Computed values

With r2SCAN+D4, we obtain for HfSeS (P3m1, #156) a formation energy from the elements of -1.68 eV/atom.
Calculations on Mn₃Sb₂As (Cmcm, #63) with r²SCAN yield a formation energy from the elements of -0.29 eV/atom.
With GGA-PBE, we obtain for CuTa₃O₈ (Amm2, #38) (spin polarisation off) a formation energy from the elements of -2.42 eV/atom.
Calculations on Nd₂Sn₃Sb₅ (I4/mmm, #139) with r2SCAN+rVV10 yield a formation energy from the elements of -0.48 eV/atom.
Calculations on MgIn2S4 (P-3m1) with r2SCAN+rVV10 yield a formation energy from the elements of -1.02 eV/atom.
With r2SCAN+U, we obtain for Rb₂Mn₅O₉ (P-3m1, #164) a formation energy from the elements of -1.93 eV/atom.
With HSE, we obtain for PtO₂ (Fd-3m, #227) a formation energy from the elements of -0.44 eV/atom. In the lab, PtO2 (phase not stated) shows a formation enthalpy of -133.3 kJ/mol.
Calculations on MnSc₂S₄ (Fd-3m, #227) with r²SCAN yield a formation energy from the elements of -1.90 eV/atom.
Calculations on Ta₂WSi₆ (C222, #21) with r²SCAN yield a formation energy from the elements of -0.38 eV/atom.
Calculations on Fe₃Ni (P4₂/mmc, #131) with r²SCAN yield a formation energy from the elements of -0.04 eV/atom.
With r2SCAN+rVV10, we obtain for KIn3Br4 (Pm-3m) a formation energy from the elements of -1.00 eV/atom.
With r2SCAN+rVV10, we obtain for AgInTe2 (Pmc21) a formation energy from the elements of -0.32 eV/atom. In experiments on AgInTe2 (I-42d), the formation enthalpy is -115 kJ/mol (at 298 K, by electromotive force measurements).